DFT (PBEsol) gives AuAgSn4 in Imma (remark: doubtful: it relaxed to a cell whose proportions differ from the given one's by over 8%) a V/N of 25 Å3/atom.

MACE-MPA-0 (machine-learned potential) predicts that Ag4Sn3Se8 in R-3m (under biaxial strain of -0.8% in the (11-20) plane) has a V/N of 26 Å3/atom.

DFT (PBEsol) gives In3S4 in Cmmm (ε_[010] = -2%, uniaxial) a V/N of 22 Å3/atom. When unstrained In3S4 (Fd-3m) is measured, the volume is 22.02 Å³/atom (diffraction).

DFT (PBEsol) predicts that Nb4MnCrB4 in P4/m has a V/N of 11 Å3/atom.

vdW-DF3-opt2 predicts that LaNiGeN in P4/nmm has a V/N of 16 Å3/atom.

HISS gives Nb8Pd in Fmmm a V/N of 17 Å3/atom.

PET-MAD-S 1.6 (machine-learned potential) predicts that CuCdGe2As4 in I-4 (under biaxial strain of -2.4% in the (001) plane) has a V/N of 23 Å3/atom.

SCAN+rVV10 gives Ba5Ga6 in P-6m2 a V/N of 30 Å3/atom.

r2SCAN meta-GGA gives TaNbRu2Co4 in Pmm2 a V/N of 13 Å3/atom.

r²SCAN+rVV10 predicts that Ge2Sn3ZnO6 in P4mm has a V/N of 16 Å3/atom.

DFT (PBEsol) gives Al6MoO12 in R-3 a V/N of 9 Å3/atom.

DFT (PBEsol) gives KLaTi2O6 in Amm2 a V/N of 12 Å3/atom.